Computed values

compound & symmetry & system & method & remark & result & experiment \\
\hline
Sr$_{6}$IrO & P$\bar{3}$1m & +0.8% uniaxial strain along [0001] & r²SCAN & - & strain averaged over the two transverse directions -0.134 % & - \\
monoclinic KO$_{3}$Cl & P2$_{1}$/m & - & PET-MAD-S 1.6 (machine-learned potential) & - & V/N 17.1 Å³/atom & volume 17.05 Å³/atom (diffraction) \\
ErLa$_{2}$O$_{4}$Cl & P4/mmm & - & PBEsol+U & not the ground state & maximum spin magnetic moment on a single atom 2.901 μB & - \\
CuBSSe & Cc & -0.8% biaxial strain in the (100) plane & HSE06 & - & V/N 15.3 Å³/atom & - \\
C$_{10}$H$_{8}$Br$_{2}$F$_{2}$N$_{2}$Ni & P$\bar{1}$ & at 0.5 GPa & HSE06 & - & computed band gap 3.63 eV & - \\
RbRuO3 & P21/c & on the lattice of KRuO3 & r2SCAN0 & doubtful & total magnetic moment per atom 0.20 μ_B/atom & - \\
Ca$_{2}$SiTe$_{4}$ & Imma & Imma order with 62% unlike pairs & PBEsol & - & calculated density 4.988 g cm⁻³; average nearest-neighbor distance 3.046 Å; length of lattice vector a 6.633 Å; lattice constant b 12.07 Å; c-axis length 10.29 Å & - \\
In$_{3}$Al$_{5}$PAs$_{7}$ & Pm & - & HSE06 & - & computed direct gap E$_{g}$,dir 1.917 eV; median optical transition energy 4.928 eV & - \\